MoRu₂Al [Fm-3m, No. 225] | LDA | Hill-averaged Poisson ratio: 0.342 | longitudinal wave velocity of the polycrystalline aggregate: 6.434 km/s | transverse sound velocity v_t of the polycrystalline aggregate: 3.152 km/s | Debye temperature (elastic): 441.5 K
sulvanite Cu3NbTe4 [P-43m] | GGA-PBEsol | Hill-averaged Poisson ratio: 0.230 | longitudinal wave velocity of the polycrystalline aggregate: 3.231 km/s | transverse sound velocity v_t of the polycrystalline aggregate: 1.912 km/s | Debye temperature (elastic): 215.2 K
Rh | GGA-PBEsol | Hill-averaged Poisson ratio: 0.254 | longitudinal wave velocity of the polycrystalline aggregate: 6.463 km/s | transverse sound velocity v_t of the polycrystalline aggregate: 3.710 km/s | Debye temperature (elastic): 515.2 K; vs experimental value: Poisson's ratio = 0.26 (fcc, 293 K), longitudinal speed of sound = 6190 m/s, transverse speed of sound = 3470 m/s, Debye temperature = 480 K (0 K)
rocksalt CaSe [Fm-3m, No. 225] | GGA-PBEsol | Hill-averaged Poisson ratio: 0.228 | longitudinal wave velocity of the polycrystalline aggregate: 5.021 km/s | transverse sound velocity v_t of the polycrystalline aggregate: 2.982 km/s | Debye temperature (elastic): 334.6 K
Ca3GeN [Pm-3m] | GGA-PBEsol | Hill-averaged Poisson ratio: 0.224 | longitudinal wave velocity of the polycrystalline aggregate: 5.983 km/s | transverse sound velocity v_t of the polycrystalline aggregate: 3.567 km/s | Debye temperature (elastic): 422.7 K
cubic BP, +1.5% biaxial strain in the (110) plane | GGA-PBEsol | Hill-averaged Poisson ratio: 0.117 | longitudinal wave velocity of the polycrystalline aggregate: 11.13 km/s | transverse sound velocity v_t of the polycrystalline aggregate: 7.329 km/s | Debye temperature (elastic): 1048 K; vs experimental value: unstrained BP (F-43m): Poisson's ratio = 0.19; unstrained BP (sphalerite, F-43m): Debye temperature = 980 K (approximate, low-temperature form)
rock-salt RbF [Fm-3m], at 2 GPa | GGA-PBEsol | Hill-averaged Poisson ratio: 0.321 | longitudinal wave velocity of the polycrystalline aggregate: 3.796 km/s | transverse sound velocity v_t of the polycrystalline aggregate: 1.949 km/s | Debye temperature (elastic): 236.5 K; vs experimental value: RbF (NaCl structure, Fm-3m) at ambient pressure: Poisson's ratio = 0.299 (polycrystal, 298 K, Voigt-Reuss-Hill average of single-crystal constants, from single-crystal elastic constants), Debye temperature = 212 K (298 K, from elastic constants, from room-temperature elastic constants); RbF (rock salt, Fm-3m) at ambient pressure: longitudinal speed of sound = 3.42 km/s (polycrystal), transverse speed of sound = 1.828 km/s (295 K, Hill average of single-crystal constants, ultrasonic pulse)
YRh2 [Fd-3m] | GGA-PBEsol | Hill-averaged Poisson ratio: 0.315 | longitudinal wave velocity of the polycrystalline aggregate: 5.338 km/s | transverse sound velocity v_t of the polycrystalline aggregate: 2.772 km/s | Debye temperature (elastic): 358.0 K
zinc-blende ZnS [F-43m] | LDA | Hill-averaged Poisson ratio: 0.315 | longitudinal wave velocity of the polycrystalline aggregate: 5.601 km/s | transverse sound velocity v_t of the polycrystalline aggregate: 2.913 km/s | Debye temperature (elastic): 366.6 K; vs experimental value: Poisson's ratio = 0.318 (zincblende, polycrystal, CVD multispectral grade), longitudinal speed of sound = 5.398 km/s (295 K, Voigt-Reuss-Hill average of measured elastic constants), transverse speed of sound = 2.776 km/s (295 K, Voigt-Reuss-Hill average of measured elastic constants), Debye temperature = 315 K (cubic, 300 K)
C15 CaNi₂ [Fd-3m, No. 227] | GGA-PBEsol | Hill-averaged Poisson ratio: 0.302 | longitudinal wave velocity of the polycrystalline aggregate: 5.312 km/s | transverse sound velocity v_t of the polycrystalline aggregate: 2.828 km/s | Debye temperature (elastic): 383.7 K
rocksalt PbTe [Fm-3m, No. 225], at 3 GPa | GGA-PBEsol | Hill-averaged Poisson ratio: 0.274 | longitudinal wave velocity of the polycrystalline aggregate: 3.362 km/s | transverse sound velocity v_t of the polycrystalline aggregate: 1.877 km/s | Debye temperature (elastic): 196.9 K; vs experimental value: PbTe (Fm-3m) at ambient pressure: Poisson's ratio = 0.28 (300 K, ultrasonic pulse-echo), longitudinal speed of sound = 2910 m/s (300 K, ultrasonic pulse-echo); PbTe (NaCl type, Fm-3m) at ambient pressure: transverse speed of sound = 1600 m/s; PbTe (cubic, Fm-3m) at ambient pressure: Debye temperature = 125 K (single crystal)
AgAl3 [Pm-3m] | GGA-PBEsol | Hill-averaged Poisson ratio: 0.381 | longitudinal wave velocity of the polycrystalline aggregate: 5.068 km/s | transverse sound velocity v_t of the polycrystalline aggregate: 2.221 km/s | Debye temperature (elastic): 293.8 K
vacancy-ordered double perovskite Cs2SnCl6 [Fm-3m] | GGA-PBEsol | Hill-averaged Poisson ratio: 0.266 | longitudinal wave velocity of the polycrystalline aggregate: 2.316 km/s | transverse sound velocity v_t of the polycrystalline aggregate: 1.307 km/s | Debye temperature (elastic): 138.2 K
antiperovskite Sc3InC [Pm-3m] | rev-vdW-DF2 | Hill-averaged Poisson ratio: 0.174 | longitudinal wave velocity of the polycrystalline aggregate: 6.772 km/s | transverse sound velocity v_t of the polycrystalline aggregate: 4.254 km/s | Debye temperature (elastic): 526.5 K
HfNiGe [F-43m, No. 216] | PET-OMAD-S (machine-learned potential) | Hill-averaged Poisson ratio: 0.286 | longitudinal wave velocity of the polycrystalline aggregate: 4.797 km/s | transverse sound velocity v_t of the polycrystalline aggregate: 2.626 km/s | Debye temperature (elastic): 344.5 K
L12 LaPd₃ | PET-OMAD-S (machine-learned potential) | Hill-averaged Poisson ratio: 0.290 | longitudinal wave velocity of the polycrystalline aggregate: 5.987 km/s | transverse sound velocity v_t of the polycrystalline aggregate: 3.254 km/s | Debye temperature (elastic): 415.5 K
rocksalt LaAs | PET-OMAD-S (machine-learned potential) | Hill-averaged Poisson ratio: 0.398 | longitudinal wave velocity of the polycrystalline aggregate: 4.065 km/s | transverse sound velocity v_t of the polycrystalline aggregate: 1.675 km/s | Debye temperature (elastic): 183.9 K
zincblende BeSe [F-43m, No. 216], at 5 GPa | GGA-PBEsol | Hill-averaged Poisson ratio: 0.257 | longitudinal wave velocity of the polycrystalline aggregate: 6.191 km/s | transverse sound velocity v_t of the polycrystalline aggregate: 3.541 km/s | Debye temperature (elastic): 465.4 K
rocksalt BaO [Fm-3m, No. 225] | GGA-PBEsol | Hill-averaged Poisson ratio: 0.288 | longitudinal wave velocity of the polycrystalline aggregate: 4.611 km/s | transverse sound velocity v_t of the polycrystalline aggregate: 2.515 km/s | Debye temperature (elastic): 303.0 K; vs experimental value: Poisson's ratio = 0.297 (isotropic average of measured elastic constants), longitudinal speed of sound = 4.489 km/s (rock salt, 280 K, adiabatic, Hill average of single-crystal constants, ultrasonic pulse), transverse speed of sound = 2.436 km/s (rock salt, single crystal, 298 K, Hill average from single-crystal constants, ultrasonic pulse), Debye temperature = 320 K
zincblende SiC, -3.6% biaxial strain in the (001) plane | GGA-PBEsol | Hill-averaged Poisson ratio: 0.210 | longitudinal wave velocity of the polycrystalline aggregate: 12.41 km/s | transverse sound velocity v_t of the polycrystalline aggregate: 7.522 km/s | Debye temperature (elastic): 1155 K; vs experimental value: unstrained SiC (3C, F-43m): Debye temperature = 1200 K (300 K); unstrained SiC (beta, F-43m): Poisson's ratio = 0.21 (polycrystal, 298 K, CVD); unstrained SiC (cubic, F-43m): longitudinal speed of sound = 11.2 km/s; unstrained SiC (phase not stated): transverse speed of sound = 7700 m/s (ceramic, hot-pressed)
antifluorite Li₂S | GGA-PBEsol | Hill-averaged Poisson ratio: 0.187 | longitudinal wave velocity of the polycrystalline aggregate: 7.202 km/s | transverse sound velocity v_t of the polycrystalline aggregate: 4.468 km/s | Debye temperature (elastic): 593.8 K
rock-salt TlCl [Fm-3m] | GGA-PBEsol | Hill-averaged Poisson ratio: 0.355; vs experimental value: TlCl (CsCl type, Pm-3m): Poisson's ratio = 0.33 (300 K, Hill average from single-crystal constants, ultrasonic pulse)
fluorite CaF₂, at 16 GPa | GGA-PBE | Hill-averaged Poisson ratio: 0.345 | longitudinal wave velocity of the polycrystalline aggregate: 7.705 km/s | transverse sound velocity v_t of the polycrystalline aggregate: 3.744 km/s | Debye temperature (elastic): 545.8 K; vs experimental value: CaF2 (Fm-3m) at ambient pressure: transverse speed of sound = 3.64 km/s (isotropic average); CaF2 (fluorite, Fm-3m) at ambient pressure: Poisson's ratio = 0.29 (isotropic polycrystal average), longitudinal speed of sound = 6.68 km/s (isotropic polycrystalline average), Debye temperature = 474 K (calorimetric)
vacancy-ordered double perovskite Rb₂SnCl₆ [Fm-3m, No. 225] | GGA-PBEsol | Hill-averaged Poisson ratio: 0.272 | longitudinal wave velocity of the polycrystalline aggregate: 2.628 km/s | transverse sound velocity v_t of the polycrystalline aggregate: 1.471 km/s | Debye temperature (elastic): 159.5 K
zincblende AlP, at 3 GPa | GGA-PBEsol | Hill-averaged Poisson ratio: 0.299 | longitudinal wave velocity of the polycrystalline aggregate: 8.105 km/s | transverse sound velocity v_t of the polycrystalline aggregate: 4.336 km/s | Debye temperature (elastic): 533.0 K; vs experimental value: AlP (F-43m) at ambient pressure: Debye temperature = 687 K (300 K)
elpasolite K₂NaScF₆ | GGA-PBEsol | Hill-averaged Poisson ratio: 0.261 | longitudinal wave velocity of the polycrystalline aggregate: 5.209 km/s | transverse sound velocity v_t of the polycrystalline aggregate: 2.962 km/s | Debye temperature (elastic): 396.3 K
GaP, -0.8% biaxial strain in the (001) plane | GGA-PBEsol | Hill-averaged Poisson ratio: 0.250 | longitudinal wave velocity of the polycrystalline aggregate: 6.175 km/s | transverse sound velocity v_t of the polycrystalline aggregate: 3.564 km/s | Debye temperature (elastic): 434.7 K; vs experimental value: unstrained GaP (F-43m): Poisson's ratio = 0.31 (single crystal), longitudinal speed of sound = 6.32 km/s (298 K), transverse speed of sound = 3.75 km/s; unstrained GaP (zincblende, F-43m): Debye temperature = 445 K
ScAlN2 [P4/mmm], -0.5% uniaxial strain along [110] | GGA-PBEsol | Hill-averaged Poisson ratio: 0.190 | longitudinal wave velocity of the polycrystalline aggregate: 10.57 km/s | transverse sound velocity v_t of the polycrystalline aggregate: 6.544 km/s | Debye temperature (elastic): 1001 K
zincblende BeS [F-43m, No. 216] | GGA-PBEsol | Hill-averaged Poisson ratio: 0.223 | longitudinal wave velocity of the polycrystalline aggregate: 8.782 km/s | transverse sound velocity v_t of the polycrystalline aggregate: 5.242 km/s | Debye temperature (elastic): 714.4 K
zincblende CdS, -1.5% biaxial strain in the (111) plane | GGA-PBEsol | Hill-averaged Poisson ratio: 0.382 | longitudinal wave velocity of the polycrystalline aggregate: 4.236 km/s | transverse sound velocity v_t of the polycrystalline aggregate: 1.849 km/s | Debye temperature (elastic): 214.2 K; vs experimental value: unstrained CdS (hexagonal, P63mc): Poisson's ratio = 0.38 (293 K, polycrystal average from single-crystal data); unstrained CdS (wurtzite, P63mc): longitudinal speed of sound = 4.24 km/s, transverse speed of sound = 1.84 km/s, Debye temperature = 219 K (0 K)
half-Heusler NbRuSb [F-43m] | GGA-PBEsol | Hill-averaged Poisson ratio: 0.330 | longitudinal wave velocity of the polycrystalline aggregate: 5.549 km/s | transverse sound velocity v_t of the polycrystalline aggregate: 2.793 km/s | Debye temperature (elastic): 348.8 K
c-BN, -0.5% biaxial strain in the (111) plane | GGA-PBEsol | Hill-averaged Poisson ratio: 0.127 | longitudinal wave velocity of the polycrystalline aggregate: 16.18 km/s | transverse sound velocity v_t of the polycrystalline aggregate: 10.57 km/s | Debye temperature (elastic): 1919 K; vs experimental value: unstrained BN (cubic, F-43m): Poisson's ratio = 0.12 (polycrystal, 298 K); unstrained BN (zinc blende, F-43m): longitudinal speed of sound = 16000 m/s (orientational average, inelastic X-ray scattering), transverse speed of sound = 11200 m/s (orientational average, inelastic X-ray scattering); unstrained BN (zincblende, F-43m): Debye temperature = 1700 K (derived from infrared spectrum, infrared spectroscopy)